Formula  Symmetry  System  Method  Remark  Result  lab value
C₂H₂N₆O₄  P2₁/c  at a pressure of 4.5 GPa  rVV10  -  calculated Eg^dir 2.686 eV  -
W₅TaTi₂  P4₂/mmc  -  r²SCAN  -  E_form 0.0 eV per atom  -
AlLu₃O₆  Cmc2₁  -  HSE06+BSE  -  n(589 nm) with excitonic effects 2.015  -
Au₂Cs₄SbP  Amm2  -  GGA-PBEsol  -  bulk modulus K 17 GPa  -
Cd₂Sn₄S₃Te₃  P3m1  -  PET-OMat-S (machine-learned potential)  without LO-TO splitting  top zone-centre optical mode 204 1/cm  -
In₄AuPd₅  P4/mmm  +3% equibiaxial strain in (100)  GGA-PBEsol  -  calculated band gap 0.0 eV  -
AlCuZr  Imma  -  r²SCAN  doubtful  magnetic moment per atom 0.3 μB per atom  -
Zr₂Mn₂CSi₂  I4/mmm  -  GGA-PBEsol  -  unit-cell parameter a 3.763 Å; cell parameter along the c axis 13.44 Å; density 6.292 g/cm^3; mean nearest-neighbor separation 2.175 Å  -
Al₇P₆Sb  Cm  at a pressure of 0.5 GPa  GGA-PBEsol  -  V/N 21 Å³ per atom  -
Zr₃Ca₄O₁₀  I4/mmm  -  r²SCAN  -  strong-absorption edge at α = 10 × 10⁴ cm⁻¹ 4.820 eV; reflectance at 589 nm 12.17 %; n(589 nm) 2.071; imaginary part of the refractive index at 589 nm 0.000; n(193 nm) 2.338; imaginary part of the refractive index at 193 nm 1.528  -
ZrNiSi3  Cmmm  at 12 GPa  optB86b-vdW  -  N(E) within ~0.2 eV of EF 0.204 states/eV per atom  -
CTe2  Pbcn  at 2 GPa  rVV10  -  V/N 29 Å³ per atom  -
Y2Zn2In  P4/mbm  -  GGA-PBEsol  -  bulk modulus K 71 GPa  -
ordered TiIn₀.₅Al₀.₅  P4/mmm  -  GGA-PBEsol  -  frequency of the lowest Γ-point optical mode (negative values denote imaginary frequencies) 116.2 1/cm  -
ZnCo₃Ca₂  R-3m  -  MS0  -  N(E) within ~0.2 eV of EF 0.502 states/eV per atom; spin polarization around the Fermi energy -20.99 %; largest local magnetic moment (spin contribution) 1.486 μ_B  -
Bi₂Ag₂CsRb₃  Pm  -  optB88-vdW  -  V/N 40 Å³ per atom  -
GaHgSe₂  I4/mcm  -  optB88-vdW  -  calculated band gap 0.0 eV  -
Ni₅PdFe₃Mn  Pmm2  -  GGA-PBEsol  -  polycrystalline longitudinal sound velocity 4.891 km/s; isotropic aggregate VS 2.872 km/s; ΘD (elastic) 422.9 K  -
potassium tetrafluoronickelate  I4/mmm  -  GGA-PBEsol  not the ground state  largest local magnetic moment (spin contribution) 1.698 μ_B  ordered moment = 2 μB (K2NiF4 type, for Ni)
MoW₂O₆  P-31m  -  WC  doubtful: it includes the strain energy of another functional's geometry  E_form -2.0 eV per atom  -
B₂CSe  I-42d  -  r²SCAN  -  E_form 0.0 eV per atom  -
lithium peroxide  F-43m  -  r²SCAN  -  N(E) within ~0.2 eV of EF 1.859 states/eV per atom; average Fermi velocity 1.663 10⁵ m/s; total-energy difference E − E_P63/mmc 829.8 meV atom⁻¹  -
In7GaSe4S4  P3m1  +0.75% uniaxial strain along [0001]  HSE06+D3  -  calculated band gap 1.5 eV  -
ZnPbSeTe  P3m1  -  r²SCAN  -  E_form -0.5 eV per atom  -
C₆Br₃F₃  C2/c  -  r2SCAN+D3(BJ)  doubtful  hole effective mass (harmonic mean over directions) 3.342 m₀  -
SnTiO3  R-3c  -  TASK  -  hole effective mass (harmonic mean over directions) 0.474 m₀; median ħω of optical transitions 5.763 eV  -
titanium(III) fluoride  Pm-3m  -  PBEsol+DMFT  -  maximum dynamically screened moment of a d shell in the paramagnetic state 0.971 μ_B; largest instantaneous d-shell moment m_inst 1.210 μ_B  -
nickel(II) selenide  Cmcm  -  r²SCAN  -  V/N 15 Å³ per atom  NiSe (P63/mmc): volume = 15.55 Å³/atom (diffraction)
Li₁₂As₂BiP  Imm2  -3.6% axial strain in the [010] direction  r²SCAN  -  distance from Bi to its farthest first-shell neighbor 2.923 Å; mean strain normal to the load axis 0.088 %  -
potassium tantalum oxide  Pm-3m  -  PET-OMat-S (machine-learned potential)  -  polycrystalline longitudinal sound velocity 7.116 km/s; isotropic aggregate VS 4.207 km/s; ΘD (elastic) 589.2 K  Debye temperature = 311 K (single crystal)
PtNi₂Zr₅  P-4m2  -  r²SCAN  -  E_form -0.3 eV per atom  -
Al₂CoRh₄Cr  P4/mmm  -  SevenNet-l3i5 (machine-learned potential)  -  E_form -0.6 eV per atom  -